Task: estimate the DFT (r2SCAN) result for hexagonal nickel nitride.
Answer: cell volume per atom 9.6 Å3/atom

Q: What does PET-OMAD-S+D3(BJ) (machine-learned potential) give for tetragonal CsAuI3 perovskite?
A: The cell volume per atom is 36.5 Å3/atom.
In experiments on it, the volume is 41.49 Å³/atom (297 K, diffraction).